Computed values

HISS gives Au3ZnAl2 (P4/mmm, #123) (on the lattice of Ni3ZnAl2) a calculated band gap of 0.0 eV. r2SCANh gives CuAl3As2Te2 (P-4m2, #115) a calculated band gap of 1.7 eV. DFT (PBEsol) predicts that ScCuRhSi2 (F222, #22) has a calculated band gap of 0.0 eV. hybrid DFT (HSE06) predicts that SrAl2S4 (Cccm) has a calculated band gap of 5.0 eV. hybrid DFT (HSE06) predicts that MgZnSn2As4 (I-4) has a calculated band gap of 0.9 eV. hybrid DFT (HSE06) gives r-BN (R3m) (+2% uniaxial strain along [11-20]) a calculated band gap of 5.3 eV. In experiments on unstrained BN (3-layer polytype, R3m), the optical gap is 5.95 eV (8 K, micro-photoluminescence). DFT (PBEsol) gives Zn2GeO4 (I-42m, #121) a calculated band gap of 2.0 eV. When Zn2GeO4 (willemite, R-3) is measured, the band gap is 4.6 eV. r2SCAN+rVV10 gives TiMoS2Te2 (P3m1) (+4.5% shear strain between [11-20] and [0001]) a calculated band gap of 0.0 eV.